Formula, Space group, Case, experiment, Functional, Result
rutile WO2, P42/mnm, -, -, DFT (r2SCAN), B_0 317 GPa
BN, F-43m, -1.5% biaxial strain in the (111) plane, unstrained BN (F-43m): volume = 5.91 Å³/atom (diffraction), CHGNet 0.3.0 (machine-learned potential), V/N 5.8 Å³ per atom